First-principles data

Calculations on rhombohedral ordered Mg0.5Cd0.5Te (R3m, #160) (+1.5% isotropic strain within the (0001) plane) with DFT (PBE) yield a hole effective mass (harmonic mean over directions) of 0.302 m_0.
Calculations on YInN2 (R-3m) (on the lattice of ScInN2) with rev-vdW-DF2 yield an electron effective mass of 0.34 m_0.
With PBE+D3(BJ), we obtain for 1T-TiTe2 a DOS within ~0.2 eV of EF of 0.474 states/eV per atom and an average band velocity magnitude at EF of 4.568 10⁵ m/s.
Measurements on ScLaO3 (Pnma) find a band gap of 6.0 eV (onset of optical conductivity). With HSE06 hybrid DFT, we obtain for ScLaO3 (R3c) a calculated Eg of 6.0 eV.
With DFT (PBE), we obtain for rhombohedral MgCdSn2O6 (R3, #146) (+2% (0001) biaxial strain, out-of-plane dimension fixed) a hole effective mass (harmonic mean over directions) of 2.320 m_0.
With DFT-LDA, we obtain for an atomically thin sheet of TiPt2S2Se4 (uniaxial Δa/a0 = -2%, with a the shortest lattice vector) a hole effective mass (harmonic mean over directions) of 0.235 m_0.
With DFT (PBE), we obtain for orthorhombic Cu2SeSO8 (Amm2, #38) a largest on-site spin moment of 0.787 μ_B.
With DFT (PBE), we obtain for orthorhombic Y6Ni2Ga (Immm, #71) a largest on-site spin moment of 0.000 μ_B.
Calculations on rhombohedral Bi2AlGaO6 (R3, #146) with MACE-MPA-0 (machine-learned potential) yield a bulk modulus B of 113 GPa.
With DFT-LDA, we obtain for rhombohedral CdSnN2 (R3m, #160) a lowest optical phonon frequency at Γ (imaginary shown as negative) of 67.75 1/cm.
With DFT (PBE), we obtain for YSc2InN4 (Pmm2) (+2.4% biaxial strain in the (001) plane, other dimensions held) an average nearest-neighbor distance of 2.314 angstrom, a shortest center-to-vertex distance in the In coordination polyhedron of 2.385 angstrom and a longest In–neighbour distance in the first coordination sphere of 2.460 angstrom.
With DFT (PBEsol), we obtain for B2 ZrRu (Pm-3m, #221) a bulk modulus B of 199 GPa.
In the lab, ZnSiO3 (ilmenite) shows a bulk modulus of 216 GPa (K' assumed 4, static compression XRD). Calculations on rhombohedral ZnSiO3 (R32, #155) with rigid-ion Morse (force field) yield a bulk modulus B of 220 GPa.
As measured, SrTiO3 (Pm-3m) has a formation enthalpy of -1671 kJ/mol (298 K, Kubaschewski's thermochemical tables). With DFT (PBEsol), we obtain for orthorhombic SrTiO3 (Amm2, #38) an enthalpy of formation of -3.3 eV/atom.
Calculations on rhombohedral Co3NiGe4 (R3, #146) (-0.8% isotropic strain within the (0001) plane) with r2SCAN meta-GGA (remark: doubtful: the k-mesh, or the interpolation on it, may be too coarse) yield a DOS within ~0.2 eV of EF of 0.417 states/eV per atom.
Calculations on tetragonal SrFeSnBi (I4/mmm, #139) with r2SCAN meta-GGA (remark: doubtful: it includes the strain energy of another functional's geometry) yield an enthalpy of formation of -0.2 eV/atom.
With revPBE, we obtain for rhombohedral NaLiNb2O6 (R3, #146) an electron effective mass of 1.55 m_0.
Calculations on hexagonal Ta2HfN3 (P-6m2, #187) with LAK yield an enthalpy of formation of -1.1 eV/atom.
With GFN1-xTB (tight binding), we obtain for a sheet of WMoS4 (-1% biaxial strain in its plane) an E_strain of 2.346 meV atom⁻¹ and an avg. in-plane σ2D (tension > 0) of -1.276 N/m.
With DFT (PBE), we obtain for Ruddlesden–Popper Li2SrTa2O7 (I4/mmm, #139) (remark: without LO-TO splitting) a highest phonon wavenumber at q = 0 (without LO–TO splitting) of 755 1/cm.
With DFT (PBEsol), we obtain for MgZnO2 (P3m1) (-2% biaxial strain in the (10-10) plane) an electron effective mass of 0.30 m_0.
Experiment gives La2O3 (P-3m1) an electronic permittivity of 4 (from refractive index squared). With DFT (PBE), we obtain for La2O3 (P6/mmm) (started as P-62m) a lowest optical phonon frequency at Γ (imaginary shown as negative) of 61.82 1/cm and a mean high-frequency relative permittivity of 3.675.
Calculations on hexagonal La5Bi3 (P6_3/mcm, #193) with PET-OMAD-S (machine-learned potential) yield a volume of 33 Å³/atom.
Calculations on orthorhombic Ba3Zr2SnO9 (Cmmm, #65) (at a pressure of 10 GPa) with DFT-LDA yield an electron effective mass of 0.73 m_0.
When InGaO3 (P63/mmc) is measured, the volume is 11.42 Å³/atom (diffraction). With revTPSS, we obtain for cubic InGaO3 (Pm-3m, #221) a volume of 11 Å³/atom.
With DFT (PBE), we obtain for ScGaN2 (P4/mmm) (remark: without LO-TO splitting) a highest phonon wavenumber at q = 0 (without LO–TO splitting) of 514 1/cm.
Calculations on monoclinic TaNbV2O10 (Pm, #6) with DFT (PBEsol) yield a volume of 13 Å³/atom.
Calculations on cubic Ni2PdSn (Fm-3m, #225) with DFT (PBE) yield an enthalpy of formation of -0.2 eV/atom.
With PET-OMAD-S+D3(BJ) (machine-learned potential), we obtain for Sn3Ge3N8 (P-6) (+2% uniaxial strain along [1-100]) a volume of 14 Å³/atom.
Calculations on Ta2Nb2CN3 (P4/mmm) (at 4 GPa) with r2SCAN meta-GGA yield a volume of 11 Å³/atom.
Calculations on monoclinic In6GaAlN8 (Pm, #6) (-1.5% (001) biaxial strain, out-of-plane dimension fixed) with GFN1-xTB (tight binding) yield an E_strain of 4.420 meV atom⁻¹ and a direction-averaged in-plane stress σip (positive for tension) of -2.920 GPa.
Calculations on orthorhombic Th2CoN3 (Immm, #71) with DFT (PBEsol) yield a calculated Eg of 0.0 eV.